Calculated properties

| Crystal | Space group | System | expt. | Method | Remark | Result |
|---|---|---|---|---|---|---|
| Ca2SnGeTe4 | Cmmm | - | - | r2SCAN+rVV10 | - | E_form -1.01 eV per atom |
| TiWO5 | P21/c | - | - | r2SCAN+U | without LO-TO splitting | maximum zone-center phonon frequency (no LO-TO splitting) 967 1/cm |
| Li4CuZnSi2 | P-4m2 | - | - | r2SCAN | - | crystallographic density D_x 3.45 g cm⁻³; energy above the convex hull of competing phases 0 meV per atom; cohesive energy 2.93 eV per atom; density of states at the Fermi energy 0.19 per eV per atom |
| InBO2 | P-6m2 | - | - | r2SCAN+rVV10 | - | calculated band-gap energy 0.68 eV |
| LiYVWO6 | P21 | - | - | r2SCAN+U | - | crystallographic density D_x 6.27 g cm⁻³; energy above the convex hull of competing phases 38 meV per atom |
| cubic BaZrO3 | - | - | volume 14.73 Å³/atom (diffraction) | r2SCAN | - | atomic volume 14.9 Å3/atom |
| GeWO4 | Pna21 | start: r²SCAN | - | G0W0@r2SCAN | - | G0W0-corrected r2SCAN minimum direct band gap 2.71 eV; energy of the minimum direct gap above E_g in r²SCAN-based G₀W₀ 0.03 eV |
| Fe7Al6 | P-1 | - | - | r2SCAN | - | E_form -0.15 eV per atom |
| Na2PrIO6 | P21/c | - | - | r2SCAN | - | crystallographic density D_x 5.09 g cm⁻³; energy above the convex hull of competing phases 3 meV per atom |
| CuPt2O4 | I41/a | - | - | r2SCAN+U | - | crystallographic density D_x 10.75 g cm⁻³; energy above the convex hull of competing phases 23 meV per atom; density of states at the Fermi energy 0.37 per eV per atom |
| Cu3S4 | Fd-3m | spin-orbit: if heavy | - | r2SCAN | - | logarithmic average phonon frequency ω_log in r2SCAN, including any spin-orbit correction 17.5 meV; defect-free London length λ_L calculated with r2SCAN, including the spin-orbit correction if any 62 nm; clean-limit coherence length (r2SCAN, with any SOC correction) 45 nm; relative width of the superconducting gap distribution on the Fermi surface in r2SCAN, with any spin-orbit coupling correction 32 %; λ × mean-squared phonon energy from r2SCAN (SOC correction included, if any) 349 meV² |
| TlTe | Fm-3m | - | - | r2SCAN+rVV10 | - | shear modulus μ 9 GPa; E 24 GPa |